With r2SCAN, we obtain for Au (space group Fm-3m) a volume of 17.6 Å³ per atom. Experiment gives it a volume of 16.88 Å³/atom (293 K, diffraction).
With rev-vdW-DF2, we obtain for Sn2Si4C5Ge (space group P3m1, trigonal) a volume of 14.0 Å³ per atom.
Calculations on Mg2CdPAs (space group P3m1, trigonal) (ε_biax = +1.2% in the (0001) plane) with SevenNet-l3i5 (machine-learned potential) yield a volume of 21.5 Å³ per atom.
Calculations on Cu3PS4 (space group Pm) with r2SCAN yield a volume of 17.4 Å³ per atom. Measurements on Cu3PS4 (Pmn21) find a volume of 17.52 Å³/atom (diffraction).
Calculations on Sn4Pb2Se3Te3 (space group P2/m, monoclinic) (at a pressure of 4 GPa) with PET-MAD-S 1.6 (machine-learned potential) yield a volume of 28.6 Å³ per atom.
Calculations on GeZnSeTe (space group P-6m2, hexagonal) with LDA yield a volume of 27.9 Å³ per atom.
With PET-OMat-S (machine-learned potential), we obtain for Ag5NiSn2 (space group Pmmn, orthorhombic) a volume of 18.3 Å³ per atom.
Calculations on La2FeAlO6 (space group P4/mmm, tetragonal) with PET-OMat-S (machine-learned potential) yield a volume of 11.3 Å³ per atom.
Calculations on Sn4S7Se (space group R3m) (-1.2% uniaxial strain along [11-20]) with PBEsol yield a volume of 23.4 Å³ per atom.
Calculations on AgAuI2 (space group P3m1, trigonal) with PBE+D3(BJ) yield a volume of 30.4 Å³ per atom.
Calculations on Na2TiWO6 (space group P4/mmm, tetragonal) with PBEsol yield a volume of 11.5 Å³ per atom.
Calculations on wurtzite MgTe (space group P63mc) (at 1 GPa) with MACE-MPA-0 (machine-learned potential) yield a volume of 33.6 Å³ per atom. Measurements on MgTe (P63mc) at ambient pressure find a volume of 32.42 Å³/atom (diffraction).
Calculations on M-type LuTaO4 with PET-OMat-S (machine-learned potential) yield a volume of 12.0 Å³ per atom. As measured, LuTaO4 (P2/c) has a volume of 11.92 Å³/atom (diffraction).
Calculations on ZrLiSiAs (space group P4/nmm, tetragonal) with PBEsol yield a volume of 16.3 Å³ per atom.
With PET-OMAD-S (machine-learned potential), we obtain for Ba2ZrTiO6 (space group P4/mmm, tetragonal) (+2% strain applied along the [001] axis) a volume of 13.7 Å³ per atom.
Calculations on HfZr3S8 (space group I-42m, tetragonal) with MACE-MPA-0 (machine-learned potential) yield a volume of 21.0 Å³ per atom.
With r2SCAN, we obtain for Hf2ZrC3 (space group C2/m, monoclinic) a volume of 12.7 Å³ per atom.
With LDA, we obtain for AgAuSb (space group P4/nmm, tetragonal) a volume of 21.7 Å³ per atom.
With SevenNet-0+D3(BJ) (machine-learned potential), we obtain for monoclinic Ga2O3 a volume of 10.8 Å³ per atom. Experimentally, it has a volume of 10.44 Å³/atom (273 K, diffraction).
With PET-OMat-S (machine-learned potential), we obtain for AuCuF2 (space group R3m) (at 1.5 GPa) a volume of 13.6 Å³ per atom.
With PBE, we obtain for TlReS4 (space group I41/amd, tetragonal) a volume of 31.5 Å³ per atom.
With MACE-MPA-0 (machine-learned potential), we obtain for K2W3O9 (space group P-3m1) a volume of 13.5 Å³ per atom.
Calculations on chalcopyrite-type ZnSnSb2 with PBEsol yield a volume of 31.1 Å³ per atom.
With PET-OMat-S (machine-learned potential), we obtain for PbGe4Se2Te3 (space group I4mm, tetragonal) a volume of 28.6 Å³ per atom.
Calculations on La5Fe4Ni2Zn11 (space group Cmmm, orthorhombic) with PBE yield a volume of 18.7 Å³ per atom.
With PBEsol, we obtain for PbCdSSe (space group R3m, rhombohedral) (+1% strain applied along the [0001] axis) a volume of 23.9 Å³ per atom.
Calculations on CoCu (space group C2/m) (-1.6% uniaxial strain along [100]) with PBE yield a volume of 11.4 Å³ per atom.
Calculations on Li2IrGa (space group F-43m, cubic) with rev-vdW-DF2 yield a volume of 13.4 Å³ per atom. Experiment gives Li2IrGa (Fm-3m) a volume of 13.77 Å³/atom (diffraction).
Calculations on Al2PAs (space group P3m1, trigonal) (ε_biax = +2% in the (0001) plane) with GFN1-xTB (tight binding) yield a volume of 22.1 Å³ per atom.
With PET-OMAD-S (machine-learned potential), we obtain for 4H-Ge (ε_biax = -3% in the (0001) plane) a volume of 21.8 Å³ per atom. Measurements on unstrained Ge (Fd-3m) find a volume of 22.63 Å³/atom (298 K, diffraction).
Calculations on PtCu3 (space group Pm-3m, cubic) (at a pressure of 2.5 GPa) with revTPSS yield a volume of 12.2 Å³ per atom.
With PBE+U, we obtain for Sr2CuFeF9 (space group P21, monoclinic) a volume of 14.3 Å³ per atom.